NiCo2S4 (Fd-3m): theory against experiment

### Lattice constant a
| source | value | notes |
|---|---|---|
| experiment | 9.392 Å | powder |
| DFT (r2SCAN) | 9.294 Å | calculated |
| DFT (PBEsol) | 9.196 Å | calculated |

### Band gap
| source | value | notes |
|---|---|---|
| experiment | 0 eV | spinel, metallic, no gap |
| DFT (LDA) | 0.00 eV | calculated |
| WC | 0.00 eV | calculated |
| LDA (VWN) | 0.00 eV | calculated |
| DFT (r2SCAN) | 0.00 eV | calculated |
| MS2 | 0.00 eV | calculated |
| DFT (PBE) | 0.00 eV | calculated |
| revTPSS | 0.00 eV | calculated |
| hybrid DFT (HSE06) | 0.00 eV | calculated |
| r2SCAN+rVV10 | 0.00 eV | calculated |
| DFT (PBEsol) | 0.00 eV | calculated |
| SCAN | 0.00 eV | calculated |
| optB88-vdW | 0.00 eV | calculated |
| HSEsol | 0.00 eV | calculated |
| RPBE | 0.00 eV | calculated |

### Resistivity at 300 K
| source | value | notes |
|---|---|---|
| experiment | 400 μΩ cm | spinel, 298 K |
| experiment | 800 μΩ cm | spinel, 298 K |
| DFT (r2SCAN) | 45 μΩ cm | calculated |